r2SCAN run on AlIn2Sc2N5 (C2/m, no. 12), -0.75% uniaxial strain along [010] finished: volume = 11.3 Å³ per atom
PBE run on WGe2SiO8 (Immm, no. 71), -1.2% biaxial strain in the (001) plane finished: volume = 9.7 Å³ per atom
LDA run on AlNiAgPt (Pmmm, no. 47) finished: volume = 13.5 Å³ per atom
PET-MAD-S 1.6 (machine-learned potential) run on AlGa2NAs2 (P3m1, no. 156) finished: volume = 18.4 Å³ per atom
PBEsol run on Rb2ClBr (P4/mmm) finished: volume = 31.8 Å³ per atom
PBE run on CoMnSr2O6 (Fm-3m, no. 225), -0.8% uniaxial strain along [110] finished: volume = 11.3 Å³ per atom
PBEsol run on Ti2CaBaO6 (Fm-3m, no. 225), +2.4% biaxial strain in the (001) plane finished: volume = 12.5 Å³ per atom
SevenNet-0 (machine-learned potential) run on rutile CoF2 finished: volume = 12.1 Å³ per atom [expt.: volume = 11.68 Å³/atom (diffraction)]
PBE run on Fe3Si3P (Pnma, no. 62) finished: volume = 12.1 Å³ per atom
r2SCAN run on AlSc2N3 (P4/mmm, no. 123) finished: volume = 10.5 Å³ per atom
PBEsol run on In2CdSe4 (Fmm2, no. 42) finished: volume = 28.0 Å³ per atom
MACE-MPA-0 (machine-learned potential) run on ScYbSi2 (Amm2, no. 38) finished: volume = 20.2 Å³ per atom
LDA run on rock-salt SiC finished: volume = 8.1 Å³ per atom [expt.: SiC (R3m): volume = 10.33 Å³/atom (diffraction)]
r2SCAN run on Zr5C2N3 (R-3m, no. 166) finished: volume = 12.5 Å³ per atom
PBEsol run on PbTe (P63/mmc) finished: volume = 41.5 Å³ per atom [expt.: PbTe (Fm-3m): volume = 33.36 Å³/atom (120 K, diffraction)]
MACE-MPA-0 (machine-learned potential) run on Al8CuRh2Nb (Cmmm, no. 65) finished: volume = 17.7 Å³ per atom